First-principles data

B<sub>2</sub>O<sub>3</sub> (Cc) by HSE -> calculated smallest direct gap 10.46 eV
Ca<sub>3</sub>Si<sub>2</sub>As<sub>2</sub>S<sub>10</sub> (P2<sub>1</sub>2<sub>1</sub>2<sub>1</sub>), ISPIN = 1 by r²SCAN -> calculated smallest direct gap 2.42 eV
ScB<sub>3</sub>O<sub>6</sub> (R3) by r²SCAN -> calculated smallest direct gap 4.30 eV
Cd<sub>8</sub>Ru<sub>3</sub>Nb<sub>5</sub>O<sub>28</sub> (C2) by HSE -> calculated smallest direct gap 1.95 eV
Rb₃AsTeSeS₂ (P2₁/c, No. 14) by HSE -> calculated smallest direct gap 2.57 eV, crystallographic density D<sub>x</sub> 3.26 g/cm3, decomposition energy ΔE<sub>d</sub> (compound minus competing phases) 26 meV per atom
TiRuO<sub>4</sub> (P2/c) by r²SCAN -> calculated smallest direct gap 0.49 eV
MgTe (I-43m) by HSE -> calculated smallest direct gap 3.62 eV, calculated band gap with SOC 3.19 eV; vs observed: MgTe (F-43m): band gap 3.6 eV
Zn<sub>4</sub>InP<sub>5</sub> (Pm), ISPIN = 1 by r²SCAN+rVV10 -> calculated smallest direct gap 0.16 eV
LiBe<sub>4</sub>P<sub>3</sub> (I4mm) by HSE -> calculated smallest direct gap 1.72 eV
Mg<sub>3</sub>MoN<sub>4</sub> (Pmn2<sub>1</sub>) by HSE -> calculated smallest direct gap 4.33 eV
K<sub>2</sub>BaCu<sub>4</sub>F<sub>16</sub> (P422) by r²SCAN -> calculated smallest direct gap 2.02 eV
TiB<sub>4</sub>O<sub>8</sub> (Pnma) by HSE -> calculated smallest direct gap 3.97 eV, crystallographic density D<sub>x</sub> 3.43 g/cm3
ZnGa<sub>2</sub>S<sub>4</sub> (R3m) by HSE -> calculated smallest direct gap 0.81 eV
CsRb<sub>3</sub>CaCr<sub>3</sub>Br<sub>6</sub>Cl<sub>6</sub> (R-3) by HSE -> calculated smallest direct gap 2.36 eV
Ca<sub>4</sub>Pd<sub>3</sub>RhF<sub>16</sub> (P-1) by HSE -> calculated smallest direct gap 2.60 eV, crystallographic density D<sub>x</sub> 4.33 g/cm3, decomposition energy ΔE<sub>d</sub> (compound minus competing phases) 57 meV per atom
MgScHfTiO6 (R3) by HSE -> calculated smallest direct gap 2.54 eV